MgZnSSe [R3m], -0.8% biaxial strain in the (10-10) plane by DFT (LDA) → volume 22 Å^3/atom
Zr3N [P6322] by DFT-r2SCAN (remark: doubtful: the average over energy may be far from the value at the Fermi level itself, and can even change the other way) → electronic DOS in a window of about ±0.2 eV centered on the Fermi energy 0.527 states/eV per atom
Nb3Au [Pm-3n] by DFT-PBEsol → maximum zone-centre phonon frequency ω_max of the modelled cell 232.3 cm-1, VRH Poisson's ratio 0.345, longitudinal sound velocity v_l (polycrystalline) 5.085 km/s, shear sound speed (polycrystalline) 2.476 km/s, θ_D from the mean sound velocity 320.3 K; vs expt.: Debye temperature = 253 K (by calorimetry)
tetragonal AgCuY2C [P4/mmm] by MACE-MPA-0 (machine-learned potential) (remark: without LO-TO splitting) → top zone-centre optical mode 600 cm-1